First-principles data

Calculations on SrGaAlS4 in P4/nbm with r2SCAN+D3(BJ)-ATM yield a directionally averaged hole effective mass (harmonic mean) of 0.906 m0 and a highest Gamma-point phonon wavenumber of the calculated cell of 474.7 1/cm. Calculations on HgZn4S4Te in R3m with Stillinger-Weber (force field) (remark: without LO-TO splitting) yield a maximum zone-center phonon frequency (no LO-TO splitting) of 447 1/cm. Calculations on Ga₄Al₂PSb₅ in P3m1, no. 156 with HSE06 yield a volume of 27.6 Å³ per atom. Calculations on HfNb₅N₆ (hafnium niobium nitride) in P6̄m2, no. 187 with HLE17 yield an electronic DOS in a window of about ±0.4 eV centered on the Fermi energy of 0.260 states/eV per atom. With r2SCAN+SOC, we obtain for In₄AlPSb₄ in R3m, no. 160 (remark: doubtful: the gap is so narrow that the bands may be crossed or inverted) a computed smallest valence-to-conduction band gap at the same k-point of 0.072 eV. Calculations on the Ru-Ni compound RuNi in Pmmn, no. 59 with PBEsol yield a theoretical density of 11.09 g cm⁻³, a ⟨dNN⟩ of 2.481 Å, an a of 2.617 Å, a b lattice parameter of 3.607 Å, a cell length c of 5.069 Å and an average Ni-site bond length (12 nearest neighbors) of 2.559 Å. With PET-OMat-S (machine-learned potential), we obtain for YSc₂GaN₄ (yttrium scandium gallium nitride) in Cmmm, no. 65 a volume of 12.0 Å³ per atom. With LDA+SOC, we obtain for the Ti-Pt-In compound TiPt₂In in P4/mmm, no. 123 an electronic DOS in a window of about ±0.2 eV centered on the Fermi energy of 0.726 states/eV per atom and an average Fermi velocity of 3.100 10⁵ m/s. Calculations on Pb4SnSe3Te2 in R3m with PBEsol (remark: without LO-TO splitting) yield a maximum zone-center phonon frequency (no LO-TO splitting) of 143 1/cm. With HSE06, we obtain for RbKPdBr₄ (rubidium potassium palladium bromide) in Pmmm, no. 47 (under an applied pressure of 6 GPa) (remark: without LO-TO splitting) a maximum zone-center phonon frequency (no LO-TO splitting) of 271 1/cm. Calculations on Ba₂Hf₃S₈ (barium hafnium sulfide) in C2/m, no. 12 with PBEsol yield a modulus of rigidity (Hill average) of 16.27 GPa, an E_Hill of 44.26 GPa, a highest Gamma-point phonon wavenumber of the calculated cell of 350.3 1/cm, a Poisson's ratio (Voigt–Reuss–Hill average) of 0.360, a speed of sound (longitudinal, polycrystalline) of 3.796 km/s and a speed of sound (shear waves, polycrystal) of 1.774 km/s. With rVV10, we obtain for NiO2 in R-3m (remark: without LO-TO splitting) a maximum zone-center phonon frequency (no LO-TO splitting) of 618 1/cm. With optB86b-vdW, we obtain for the Ag-Al compound Ag₃Al₅ in P6̄m2, no. 187 a volume of 16.6 Å³ per atom. Calculations on B2PSb in R3m (+2% uniaxial strain along [11-20]) with r2SCAN yield a lowest q = 0 optical phonon frequency ν_opt (minus sign if imaginary) of 86.35 1/cm. Calculations on half-Heusler YNiBi (under an applied pressure of 2 GPa) with WC (remark: doubtful: the gap is so narrow that the bands may be inverted) yield an effective mass of electrons of 0.70 m0. Calculations on zircon (ZrSiO₄) (biaxially strained by +3% in the (110) plane) with r2SCAN yield a strain along the (110) plane normal of -3.520 %. Calculations on the Nb-Ta-Mo compound Nb₂TaMo in Pmmm, no. 47 (in the unit cell of Nb₂WMo) with vdW-DF2 yield a lowest q = 0 optical phonon frequency ν_opt (minus sign if imaginary) of 142.4 1/cm. Calculations on the Ta-Al compound Ta₃Al₂ in P4/mbm, no. 127 with PET-MAD-S 1.6 (machine-learned potential) (remark: without LO-TO splitting) yield a maximum zone-center phonon frequency (no LO-TO splitting) of 505 1/cm. Calculations on Sc₆As₂PSe₃ in C2/m, no. 12 (+2.4% uniaxial deformation along [100]) with r2SCAN+D3(BJ) yield an electronic DOS in a window of about ±0.4 eV centered on the Fermi energy of 0.395 states/eV per atom, an energy difference ΔE with respect to the unstrained lattice of 5.384 meV/atom and a σ (uniaxial, tension positive) of 3.624 GPa. With Stillinger-Weber (force field), we obtain for Cd3Hg3Se2Te4 in Cm (-1.2% uniaxial strain along [010]) a lowest q = 0 optical phonon frequency ν_opt (minus sign if imaginary) of 40.26 1/cm. Calculations on CdO (cadmium oxide) in Fm3̄m, no. 225 (biaxially strained by -1.2% in the (001) plane) with MS-B86bl yield a computed energy gap of 0.00 eV. When unstrained CdO (Fm-3m) is measured, the band gap is 0.8 eV. Calculations on the Li-Ca-Zr-Au compound LiCaZrAu in F4̄3m, no. 216 with PBEsol yield a speed of sound (longitudinal, polycrystalline) of 4.059 km/s, a speed of sound (shear waves, polycrystal) of 2.160 km/s and a θD from elastic constants of 261.6 K. Calculations on the Pt-Co-Zn-Hg compound Pt₈Co₂ZnHg in I4/mmm, no. 139 with LDA yield a net magnetization of 0.44 Bohr magnetons per atom. With PBEsol, we obtain for the Er-Pt-Bi compound ErPtBi in F4̄3m, no. 216 (biaxially strained by +1% in the (001) plane) (remark: doubtful) an electronic DOS in a window of about ±0.2 eV centered on the Fermi energy of 2.776 states/eV per atom and an energy difference ΔE with respect to the unstrained lattice of 2.375 meV/atom. Calculations on the Ag-Au-Sn compound AgAuSn in I4mm, no. 107 with r2SCAN yield a volume of 20.0 Å³ per atom. Calculations on the Ag-Pd compound Ag₅Pd in P6̄2m, no. 189 with HSE06 yield a volume of 17.2 Å³ per atom. With PBEsol, we obtain for RbPtO6Cl in P312 a static relative permittivity of 9.2. Calculations on the Co-Ni-Cu compound CoNi₂Cu in R3̄m, no. 166 with PBEsol+DMFT yield a largest lasting magnetic moment of any d shell in the paramagnetic regime of 1.030 μ_B, a maximum equal-time d-shell moment of 1.682 μ_B and a QP mass enhancement of 2.397. With TPSS, we obtain for half-Heusler MnCoTe (+3% uniaxial deformation along [111]) a net magnetization of 1.33 Bohr magnetons per atom. Calculations on Sr2CdAs2 in Cmc21 with r2SCAN yield an E_f of -1.16 eV/atom. With DD-r2SCANH, we obtain for Sr2RuH6 in Fm-3m (+3% biaxial strain in the (001) plane, other dimensions held) a computed smallest valence-to-conduction band gap at the same k-point of 4.638 eV. With r2SCAN, we obtain for Pb₄CdSnTe₆ (lead cadmium tin telluride) in P3̄m1, no. 164 a directionally averaged hole effective mass (harmonic mean) of 0.167 m0.